When a (100)-oriented Cd3Zn2S2Te3 surface (space group Imm2) (d_slab = 4.3 Å) is calculated with r2SCAN+rVV10 (remark: doubtful: it includes the strain energy of another functional's geometry), the E_surf is 0.4 J m-2.

When LaCu2InO4 (space group P-3m1) is calculated with HSE12s+SOC, the computed energy gap is 1.8 eV.

We ran PBEsol+SOC on a V_In (q = 0) center (site 2 of 2) in Sc3In3Ga2N8 (space group P2/m) (simulation box of 32 atoms) and found that its maximum local spin moment is 0.118 μ_B and its highest atom-resolved orbital moment m_L in absolute value is 0.000 μ_B.

When a N_O center (6-fold site) in Ca10Bi4O3 (space group I4/mmm) (site fraction 1/6) is calculated with PBEsol, the cell length a is 4.760 Å, the length of lattice vector c is 35.76 Å, the mean dopant-site bond length (CN = 6) is 2.369 Å and the relative change in volume per atom is -0.119 %.

When an Au_Ag center (site 1 of 2) in Pt3Ag4 (space group R3) (site fraction 1/16) is calculated with PET-OMAD-S (machine-learned potential), the substitutional energy is 0.0 eV.

We ran r2SCAN on an As_N center in MnCN2 (space group R-3m) (site fraction 1/16) and found that its total spin magnetic moment of the cell is 0.000 μ_B and its maximum local spin moment is 4.393 μ_B.

When YAu6Al (space group C2/m) is calculated with HSE12, the mean density of states in a window of roughly ±0.4 eV centred on E_F is 0.229 states/eV per atom.

We ran r2SCAN on the (10-10) surface of Ti6PtGe2 (space group P-62m) (6.2 Å film) and found that its mean nearest-neighbour distance is 2.615 Å, its separation of the film's two opposite outermost atomic planes is 4.622 Å and its minimum nearest-neighbour distance is 2.538 Å.

When a (11-20)-oriented RuCo3 surface (space group P-6m2) (d_slab = 7.7 Å) is calculated with PBEsol, the magnetic moment per atom is 1.3 Bohr magnetons per atom.

When a (100)-oriented Al3PAsSb surface (space group C2221) (d_slab = 8.7 Å) is calculated with PBEsol, the E_surf is 1.1 J m-2.

We ran MN15-L on TaTcIrAl (space group F-43m) and found that its mean density of states in a window of roughly ±0.4 eV centred on E_F is 0.057 states/eV per atom.

When HP2-SiS2 is calculated with r2SCANh, the computed largest energy gap near the Fermi level is 3.911 eV and the computed HOMO-LUMO energy gap ΔE_HL is 3.911 eV.

We ran MACE-MPA-0 (machine-learned potential) on a (11-20)-oriented Hf2NiCu3Ga2 surface (space group P3m1) (d_slab = 4.1 Å) and found that its E_surf is 1.5 J m-2.

When a V_Co (q = 0) center (next to 4 Co and 8 Ni) in CoNi (space group Pmmn) (24-atom host supercell, Ni-rich regime) is calculated with rMS-RPBEl (remark: doubtful: it includes the strain energy of another functional's geometry), the E_f is 1.9 eV.

We ran PBEsol on SrPtWO6 (space group P312) and found that its computed largest energy gap near the Fermi level is 1.863 eV and its computed HOMO-LUMO energy gap ΔE_HL is 1.863 eV.

We ran HSE06 on a (11-20)-oriented K4MgCdSn2 surface (space group P-6m2) (d_slab = 10.4 Å) and found that its computed min. direct gap is 0.498 eV.

We ran evGW0@r2SCAN on a Se_Pb (q = 0) center in MgPbSSe (space group P-6m2) (simulation box of 32 atoms) and found that its computed largest energy gap near the Fermi level is 1.321 eV and its computed HOMO-LUMO energy gap ΔE_HL is 1.321 eV.

When a V_Bi (q = 0) center (next to 4 Bi, 4 Ca and 4 Sn) in CaSn2Bi2 (space group Cmcm) (simulation box of 30 atoms) is calculated with PBEsol, the mean density of states in a window of roughly ±0.4 eV centred on E_F is 0.509 states/eV per atom.

We ran r2SCAN on a (010)-oriented Ti3Se4 surface (space group C2/m) (d_slab = 8.7 Å) and found that its computed energy gap is 0.0 eV. In the lab, bulk Ti3Se4 (C2/m) shows a band gap of 0 eV (metallic, no gap).

When Ir7Cd (space group Immm) is calculated with LDA+SOC, the mean density of states in a window of roughly ±0.4 eV centred on E_F is 0.962 states/eV per atom.

We ran DD-PBE0 on an Ir_Si center in davemaoite (CaSiO3) (space group Pm-3m) (site fraction 1/7) and found that its computed largest energy gap near the Fermi level is 2.824 eV, its computed HOMO-LUMO energy gap ΔE_HL is 2.554 eV, its total spin magnetic moment of the cell is 1 μ_B and its maximum local spin moment is 0.540 μ_B.

We ran PET-OMAD-S (machine-learned potential) on Ca6Cu6As3PSb2 (space group P-6) and found that its average volume per atom is 19 Å^3/atom.

We ran PBEsol on a (10-10)-oriented Zr3Ni4Si2 surface (space group P-62m) (d_slab = 16.3 Å) and found that its work function φ is 3.8 eV.

When a V_Ge (q = 0) center (site 5 of 11) in SnGe11 (space group Pm) (24-atom host supercell, Sn-rich regime) is calculated with MS-PBEl (remark: doubtful: it includes the strain energy of another functional's geometry), the E_f is 2.6 eV.